Calculated properties

According to r2SCAN+D3(BJ)-ATM, LuNbO4 (P-4m2) has a calculated band gap of 1.75 eV.
At the PBEsol level, 4H-germanium (+2.25% biaxial strain in (10-10), no Poisson relaxation) shows a calculated band gap of 0.00 eV.
According to PBEsol, ordered Hf0.4Ti0.6N (#166) has a lattice parameter a of 3.075 angstrom, a unit-cell parameter c of 37.23 angstrom, a D_calc of 9.320 g/cc, a mean nearest-neighbour (NN) spacing of 2.153 angstrom, a shortest Ti nearest-neighbour distance of 2.119 angstrom and a maximum distance from Ti to its first-shell neighbors of 2.164 angstrom.
At the rigid-ion Morse (force field) level, LiNbO3-type nickel titanate (+2% (0001) biaxial strain) shows a volume per atom of 10.4 A^3/atom. Experiment gives unstrained NiTiO3 (R-3) a volume of 10.11 Å³/atom (diffraction).
At the PBEsol level, K4TeO5 (P-1) shows an average electron effective mass of 0.48 m0.
At the r2SCAN+rVV10 level, ordered W0.5Mo0.5Se2 (#187) shows a calculated lowest direct bandgap of 1.358 eV. When W0.5Mo0.5Se2 (alloy, P63/mmc) is measured, the smallest direct gap is 1.56 eV (optical absorption at room temperature).
According to PBE, Al2TaNbO8 (#8) (+1.2% (001) biaxial strain) has an average electron effective mass of 1.50 m0.
At the PBE level, HfZrNb2O8 (P2/m) (-0.8% uniaxial strain along [001]) (remark: doubtful) shows a D(E) averaged from about 0.4 eV below to about 0.4 eV above EF of 0.637 states/eV per atom.
According to r2SCAN, GaAl2As2Bi (#156) (at the lattice parameters of GaAl2As2Sb) has a D(E) averaged from about 0.2 eV below to about 0.2 eV above EF of 0.029 states/eV per atom, a modulus of rigidity (Hill average) of 36.26 GPa, a polycrystalline Young's modulus (Hill) of 92.59 GPa, an elastic stiffness coefficient c11 of 122.3 GPa, an elastic stiffness coefficient c12 of 44.46 GPa and an elastic stiffness coefficient c13 of 37.19 GPa.
According to GFN1-xTB (tight binding), Ge2SiC (#187) (at 4 GPa) has a volume per atom of 16.7 A^3/atom.
At the PBE level, a nanosheet of indium monosulfide (remark: without LO-TO splitting) shows a maximum zone-center phonon frequency (no LO-TO splitting) of 276 cm^-1.
According to r2SCAN+D3(BJ), HfZrTa2Te8 (#10) has a volume per atom of 28.7 A^3/atom.
At the PBEsol level, low quartz (silica) (-4.5% biaxial strain in (0001), no Poisson relaxation) shows a static εr of 4.9. As measured, unstrained SiO2 (quartz, P3121) has a static permittivity of 4.3 (293 K).
At the r2SCAN level, AuAg2Bi2 (#64) (+1.2% (100) biaxial strain) (remark: doubtful) shows a D(E) averaged from about 0.2 eV below to about 0.2 eV above EF of 0.407 states/eV per atom.
According to SCAN, Ti3Ag (#221) (remark: doubtful: it includes the strain energy of another functional's geometry) has a formation energy of 0.03 eV atom⁻¹.
At the MACE-MPA-0 (machine-learned potential) level, Ru4Pt2NiAl7 (#99) shows an elastic stiffness coefficient c44 of 99.31 GPa, a polycrystalline Poisson's ratio ν (Hill average) of 0.295, a vL (polycrystal) of 5.952 km s⁻¹, a vt (polycrystal) of 3.211 km s⁻¹ and a θD from elastic constants of 446.9 K.
At the r2SCAN level, BaSrHf2O6 (#225) (+0.5% (111) biaxial strain) shows a calculated band gap of 4.08 eV.
At the SevenNet-0 (machine-learned potential) level, sodium bismuthate (#161) (space group Cc before optimization) shows a volume per atom of 13.9 A^3/atom. Experiment gives NaBiO3 (R-3) a volume of 14.31 Å³/atom (diffraction).
According to PBE, Sc4O3Te3 (#10) has a mean distance between the Te site and its first-shell neighbors of 3.094 angstrom.
At the MACE-MPA-0 (machine-learned potential) level, ordered Ga0.75Al0.25As (#121) (under uniaxial strain of +1% in the [100] direction) shows a softest optical mode frequency at q = 0 (negative if unstable) of 84.70 cm^-1.
At the PBE+D3(BJ) level, BiSbSeTe2 (#160) (+0.75% (0001) biaxial strain) shows a strain energy per atom of 0.695 meV per atom and a ⟨σ∥⟩ (tension positive) of 0.512 GPa.
According to PBEsol, CuIn (P4/mmm) (started as Cmmm) has a formation energy of 0.11 eV atom⁻¹.
At the SevenNet-l3i5 (machine-learned potential) level, Zn3SeTe2 (#119) (under uniaxial strain of +1.2% in the [001] direction) shows a strain energy per atom of 0.376 meV per atom and a σ_uniaxial (tensile > 0) of 0.369 GPa.
According to HSE06@PBE, InGaS2 (R3m) (-2% biaxial strain in the (0001) plane) has a calculated band gap of 2.12 eV.